Simulation summary

Q: What does GGA-PBE give for Zr6Fe7In16 in I4/mmm?
A: The magnetic moment per atom is 0.09 μ_B/atom.

Task: estimate the PET-OMat-S (machine-learned potential) result for Cd2ZnS3 in I-4m2 (+1.5% biaxial strain in the (001) plane).
Answer: strain energy Es 1.944 meV atom⁻¹ and average in-plane normal stress (+ tensile, − compressive) 0.836 GPa

Task: estimate the PBE+D3(BJ) result for Mo3ReS8 in P-6m2 (+1.5% (0001) biaxial strain).
Answer: volume 17.6 Å³/atom

Q: What does r²SCAN give for KMgCO3F in P-6m2?
A: The electron effective mass is 0.53 m_0.

Q: What does GGA-PBE give for FeCoB2 in P21/m (+4.5% uniaxial strain along [001], other dimensions held)?
A: The theoretical bandgap is 0.00 eV.

Q: What does PBE+D3(BJ) give for HfZrSe2Te2 in Pm ([010] axis strained uniaxially by -1%)?
A: The volume is 26.3 Å³/atom.

Q: What does rVV10 give for PdTaNbSe6 in Cm (-1.5% (001) biaxial strain)?
A: The volume is 22.5 Å³/atom.

Q: What does GGA-PBE give for ScGaAl2Sb4 in P4/mmm?
A: The D(E) averaged from about 0.2 eV below to about 0.2 eV above EF is 0.504 states/eV per atom.

Task: estimate the PET-OMAD-S (machine-learned potential) result for GeSiO4 in C2221 (sheared by +2.4% between the [010] and [100] axes).
Answer: strain energy Es 0.616 meV atom⁻¹ and shearing stress (τ) 0.573 GPa

Q: What does GGA-PBE give for NiAs2S6 in P-31m?
A: The ΔEf is 0.22 eV/atom.

Task: estimate the GGA-PBEsol result for K3CoF6 in Fm-3m.
Answer: ΔEf -2.38 eV/atom

Q: What does MACE-MPA-0+D3(BJ) (machine-learned potential) give for GeSnO4 in Cmmm?
A: The ΔEf is -1.87 eV/atom.

Task: estimate the PET-MAD-S 1.6 (machine-learned potential) result for Cu2NiSn in Pmmn (+4.5% biaxial strain in the (001) plane, other dimensions held).
Answer: strain energy Es 43.98 meV atom⁻¹ and average in-plane normal stress (+ tensile, − compressive) 10.42 GPa

Q: What does rev-vdW-DF2 give for trigonal GeSb4Te7 ([0001] axis strained uniaxially by -0.5%) (remark: doubtful: the gap is so narrow that the bands may be crossed or inverted)?
A: The theoretical bandgap is 0.09 eV.
Experimentally, GeSb4Te7 (amorphous) has an optical gap of 0.5 eV (film, optical transmission).

Q: What does r²SCAN give for GaAl3N4 in P-4m2 (-1.2% (110) biaxial strain)?
A: The theoretical direct gap Eg,dir is 3.877 eV.
Measurements on Al0.75Ga0.25N (alloy, wurtzite, P63mc) find a band gap of 5.25 eV (film, 300 K, deep-UV photoluminescence).

Q: What does GGA-PBEsol give for W3AgS3 in P63/m (remark: doubtful: it includes the strain energy of another functional's geometry)?
A: The ΔEf is -0.27 eV/atom.

Q: What does GGA-PBEsol give for Al3FeCo2Ni2 in I4mm (+1.6% uniaxial strain along [100], other dimensions held)?
A: The D(E) averaged from about 0.2 eV below to about 0.2 eV above EF is 0.557 states/eV per atom, the spin polarization near EF is -20.90 %, the largest atomic spin magnetic moment is 2.779 μ_B, the strain energy Es is 2.803 meV atom⁻¹ and the uniaxial stress (+ tensile, − compressive) is 5.235 GPa.

Q: What does r²SCAN give for Ga2BP3 in Imm2?
A: The a-axis length is 3.608 Å, the cell parameter along the b axis is 10.89 Å, the lattice constant c is 5.211 Å, the density ρ is 3.945 g/cm³, the mean nearest-neighbor separation is 2.113 Å and the minimum first-shell coordination distance d_min of B is 1.978 Å.

Q: What does GGA-PBE give for CoVSi4 in R-3m?
A: The theoretical bandgap is 0.00 eV.

Task: estimate the r²SCAN result for Co2ZrSi2 in I4/mmm (-1% (001) biaxial strain).
Answer: D(E) averaged from about 0.2 eV below to about 0.2 eV above EF 0.406 states/eV per atom

Q: What does HSE06@PBE give for Si8CGe7 in C2 (+1.5% (001) biaxial strain)?
A: The theoretical bandgap is 0.81 eV.

Task: estimate the GGA-PBE result for AsAlO3 in R3m.
Answer: a-axis length 5.362 Å, lattice constant c 7.034 Å, density ρ 4.263 g/cm³, mean nearest-neighbor separation 1.860 Å, minimum first-shell coordination distance d_min of O 1.859 Å and maximum first-shell O–neighbour separation r_max 2.075 Å

Task: estimate the PW91 result for KCo2Se2 in I4/mmm.
Answer: magnetic moment per atom 0.40 μ_B/atom

Q: What does r2SCAN+rVV10 give for GaBNP in P-6m2 (-1% (0001) biaxial strain)?
A: The electron effective mass is 0.23 m_0.

Q: What does GGA-PBEsol give for B1 ZrN?
A: The DOS(EF) is 0.327 states/eV per atom, the mean Fermi velocity ⟨vF⟩ is 10.42 10⁵ m/s, the shear modulus (VRH average) is 162.4 GPa, the Hill Young's modulus EH is 406.0 GPa, the single-crystal elastic constant C11 is 590.1 GPa and the single-crystal elastic constant C12 is 110.7 GPa.
When it is measured, the shear modulus is 159 GPa (NaCl type), the Young's modulus is 510 GPa (fcc), the C11 is 471 GPa (295 K, neutron scattering) and the C12 is 88 GPa (rock salt).

Q: What does r²SCAN give for HfZr3O8 in C222 (+2.25% (001) biaxial strain)?
A: The electron effective mass is 0.70 m_0.

Q: What does SevenNet-0 (machine-learned potential) give for double perovskite Ba2FeMoO6?
A: The softest optical mode frequency at q = 0 (negative if unstable) is 89.97 cm⁻¹.

Q: What does GGA-PBE give for Fe2PtNi5 in P4/mmm?
A: The D(E) averaged from about 0.2 eV below to about 0.2 eV above EF is 0.740 states/eV per atom, the spin polarization near EF is -60.19 % and the largest atomic spin magnetic moment is 3.026 μ_B.

Task: estimate the PBE0 result for zinc-blende CdTe in F-43m ((001) in-plane biaxial strain of -3%, no out-of-plane cell relaxation).
Answer: theoretical direct gap Eg,dir 2.242 eV
As measured, unstrained CdTe (F-43m) has a band gap of 1.44 eV (298 K).

Q: What does PET-OMat-S (machine-learned potential) give for C15 NbCr2 in Fd-3m (-2% biaxial strain in the (111) plane)?
A: The volume is 13.8 Å³/atom.
In experiments on unstrained NbCr2 (Fd-3m), the volume is 14.13 Å³/atom (diffraction).

Task: estimate the SevenNet-0+D3(BJ) (machine-learned potential) result for CrF2 in P21/c ([100] axis strained uniaxially by +0.75%) (remark: doubtful: it relaxed to a cell whose proportions differ from the given one's by over 8%).
Answer: volume 13.0 Å³/atom
In the lab, unstrained CrF2 (P21/c) shows a volume of 12.96 Å³/atom (diffraction).

Task: estimate the rev-vdW-DF2 result for Al2B2N3As in Pmm2 (2 GPa).
Answer: harmonic mean of the directional hole effective masses 1.209 m_0